Computed values

At the LDA level, Ru3Al [Fm-3m] (on the lattice of Cu3Al) shows a stiffness matrix element C44 of 165.6 GPa and a Poisson's ratio from the Hill-averaged bulk and shear moduli of 0.435. At the MACE-MPA-0+D3(BJ) (machine-learned potential) level, SSeSi [P3m1, no. 156] shows a stiffness matrix element C44 of 5.60 GPa. According to PBE, In2SbP [P-4m2] (remark: doubtful) has a stiffness matrix element C44 of 29.57 GPa, a Poisson's ratio from the Hill-averaged bulk and shear moduli of 0.292, a Vickers hardness (empirical model) of 3.346 GPa, a polycrystalline longitudinal elastic wave velocity v<sub>l</sub> of 3.851 km s⁻¹, an isotropic aggregate V<sub>S</sub> of 2.087 km s⁻¹ and a Debye temperature Θ<sub>D</sub> from the average sound velocity of 220.2 K. At the PET-OMat-S+D3(BJ) (machine-learned potential) level, MgSe<sub>2</sub>Zn [R3m, no. 160] shows a stiffness matrix element C44 of 15.96 GPa. According to PET-OMat-S (machine-learned potential), TaVC2 [P-6m2] has a stiffness matrix element C44 of 119.8 GPa and a Poisson's ratio from the Hill-averaged bulk and shear moduli of 0.352. According to SevenNet-0 (machine-learned potential), GeMoSi [I4mm, no. 107] has a stiffness matrix element C44 of 49.33 GPa. At the r²SCAN level, fluorite-type PtAl2 [Fm-3m] shows a stiffness matrix element C44 of 50.40 GPa. According to GFN1-xTB (tight binding), CdPb<sub>3</sub>Te<sub>4</sub> [R-3m, no. 166] has a stiffness matrix element C44 of 45.79 GPa, a Poisson's ratio from the Hill-averaged bulk and shear moduli of 0.341, a polycrystalline longitudinal elastic wave velocity v<sub>l</sub> of 3.618 km s⁻¹, an isotropic aggregate V<sub>S</sub> of 1.778 km s⁻¹ and a Debye temperature Θ<sub>D</sub> from the average sound velocity of 191.8 K. At the rigid-ion Morse (force field) level, SrFe2TiO6 [R3] shows a stiffness matrix element C44 of 69.37 GPa, a Poisson's ratio from the Hill-averaged bulk and shear moduli of 0.304, a polycrystalline longitudinal elastic wave velocity v<sub>l</sub> of 7.320 km s⁻¹, an isotropic aggregate V<sub>S</sub> of 3.888 km s⁻¹ and a Debye temperature Θ<sub>D</sub> from the average sound velocity of 574.9 K. According to SevenNet-0 (machine-learned potential), NaAgSn [P63/mmc] has a stiffness matrix element C44 of 9.45 GPa, a Poisson's ratio from the Hill-averaged bulk and shear moduli of 0.359, a polycrystalline longitudinal elastic wave velocity v<sub>l</sub> of 3.419 km s⁻¹, an isotropic aggregate V<sub>S</sub> of 1.606 km s⁻¹ and a Debye temperature Θ<sub>D</sub> from the average sound velocity of 191.0 K. At the PW91 level, NaCl-type LaO shows a stiffness matrix element C44 of 52.67 GPa, a Poisson's ratio from the Hill-averaged bulk and shear moduli of 0.273, a polycrystalline longitudinal elastic wave velocity v<sub>l</sub> of 5.365 km s⁻¹, an isotropic aggregate V<sub>S</sub> of 2.998 km s⁻¹ and a Debye temperature Θ<sub>D</sub> from the average sound velocity of 384.0 K. As measured, it has a Debye temperature of 305 K (polycrystal, calorimetric, normal-state heat capacity). According to SevenNet-l3i5+D3(BJ) (machine-learned potential), CaMg<sub>2</sub>Sb<sub>2</sub> [P-3m1, no. 164] (constrained to the CaMg<sub>2</sub>Bi<sub>2</sub> lattice) has a stiffness matrix element C44 of 17.98 GPa, a Poisson's ratio from the Hill-averaged bulk and shear moduli of 0.278, a polycrystalline longitudinal elastic wave velocity v<sub>l</sub> of 3.886 km s⁻¹, an isotropic aggregate V<sub>S</sub> of 2.155 km s⁻¹ and a Debye temperature Θ<sub>D</sub> from the average sound velocity of 231.9 K. In the lab, unstrained CaMg2Sb2 (P-3m1) shows a longitudinal speed of sound of 4.33 km/s (polycrystal) and a transverse speed of sound of 2.716 km/s (polycrystal). According to PET-OMat-S (machine-learned potential), Ir<sub>3</sub>Mn<sub>2</sub>Ni<sub>3</sub> [P4mm, no. 99] has a stiffness matrix element C44 of 163.3 GPa. According to PET-MAD-S 1.6 (machine-learned potential), Sr2MoWO8 [I-4] has a stiffness matrix element C44 of 33.07 GPa. At the PBE level, MoTa [Pm-3m, no. 221] shows a stiffness matrix element C44 of 67.67 GPa, a Poisson's ratio from the Hill-averaged bulk and shear moduli of 0.346, a polycrystalline longitudinal elastic wave velocity v<sub>l</sub> of 5.067 km s⁻¹, an isotropic aggregate V<sub>S</sub> of 2.462 km s⁻¹ and a Debye temperature Θ<sub>D</sub> from the average sound velocity of 320.9 K. At the PET-MAD-S 1.6 (machine-learned potential) level, Al<sub>7</sub>As<sub>6</sub>P [R3, no. 146] shows a stiffness matrix element C44 of 36.11 GPa, a Poisson's ratio from the Hill-averaged bulk and shear moduli of 0.255, a Vickers hardness (empirical model) of 6.155 GPa, a polycrystalline longitudinal elastic wave velocity v<sub>l</sub> of 5.934 km s⁻¹, an isotropic aggregate V<sub>S</sub> of 3.404 km s⁻¹ and a Debye temperature Θ<sub>D</sub> from the average sound velocity of 398.3 K. At the LDA level, hexagonal-diamond Ge (2H diamond input geometry) (remark: doubtful) shows a stiffness matrix element C44 of 43.23 GPa, a Poisson's ratio from the Hill-averaged bulk and shear moduli of 0.222, a Vickers hardness (empirical model) of 7.572 GPa, a polycrystalline longitudinal elastic wave velocity v<sub>l</sub> of 5.040 km s⁻¹, an isotropic aggregate V<sub>S</sub> of 3.012 km s⁻¹ and a Debye temperature Θ<sub>D</sub> from the average sound velocity of 355.1 K. When Ge (Fd-3m) is measured, the Poisson's ratio is 0.207 (isotropic average of measured elastic constants), the longitudinal speed of sound is 5400 m/s (low frequency) and the transverse speed of sound is 3.26 km/s. When Ge (diamond, Fd-3m) is measured, the Vickers hardness is 780 kgf/mm² and the Debye temperature is 374 K (300 K). According to MACE-MPA-0 (machine-learned potential), HgS<sub>8</sub>Zn<sub>7</sub> [P3m1, no. 156] has a stiffness matrix element C44 of 25.13 GPa. According to PET-MAD-S 1.6 (machine-learned potential), HgZn5STe5 [P3m1] has a stiffness matrix element C44 of 19.20 GPa, a Poisson's ratio from the Hill-averaged bulk and shear moduli of 0.301, a polycrystalline longitudinal elastic wave velocity v<sub>l</sub> of 3.626 km s⁻¹, an isotropic aggregate V<sub>S</sub> of 1.935 km s⁻¹ and a Debye temperature Θ<sub>D</sub> from the average sound velocity of 211.7 K. At the MEAM (force field) level, FeMn<sub>3</sub>Ni<sub>12</sub> [P4/mmm, no. 123] shows a stiffness matrix element C44 of 96.90 GPa. At the PBE+D3 level, trigonal Te [P3<sub>1</sub>21, no. 152] shows a stiffness matrix element C44 of 37.81 GPa, a Poisson's ratio from the Hill-averaged bulk and shear moduli of 0.222, a polycrystalline longitudinal elastic wave velocity v<sub>l</sub> of 2.989 km s⁻¹, an isotropic aggregate V<sub>S</sub> of 1.788 km s⁻¹ and a Debye temperature Θ<sub>D</sub> from the average sound velocity of 183.4 K. Measurements on it find a C44 of 32.7 GPa (single crystal), a Poisson's ratio of 0.33 (hexagonal), a longitudinal speed of sound of 2610 m/s (hexagonal, 293 K), a transverse speed of sound of 1.41 km/s (polycrystal, 98% dense, ultrasonic pulse-echo) and a Debye temperature of 153 K (low temperature limit). At the MACE-MPA-0 (machine-learned potential) level, Fe2Co3Ni3 [P-4m2] shows a stiffness matrix element C44 of 129.3 GPa, a Poisson's ratio from the Hill-averaged bulk and shear moduli of 0.292, a polycrystalline longitudinal elastic wave velocity v<sub>l</sub> of 5.877 km s⁻¹, an isotropic aggregate V<sub>S</sub> of 3.188 km s⁻¹ and a Debye temperature Θ<sub>D</sub> from the average sound velocity of 472.6 K. At the vdW-DF-C09 level, H<sub>2</sub>NiO<sub>2</sub> [P-3m1, no. 164] shows a stiffness matrix element C44 of 51.83 GPa, a largest on-site spin moment of 1.581 Bohr magnetons and a Poisson's ratio from the Hill-averaged bulk and shear moduli of 0.260. Experimentally, H2NiO2 (P-3m1) has an ordered moment of 2 μB (beta, brucite type, powder, for Ni, neutron diffraction). At the PBE level, B2 TiRu [Pm-3m] shows a stiffness matrix element C44 of 89.78 GPa, a Poisson's ratio from the Hill-averaged bulk and shear moduli of 0.281, a polycrystalline longitudinal elastic wave velocity v<sub>l</sub> of 6.597 km s⁻¹, an isotropic aggregate V<sub>S</sub> of 3.638 km s⁻¹ and a Debye temperature Θ<sub>D</sub> from the average sound velocity of 492.8 K.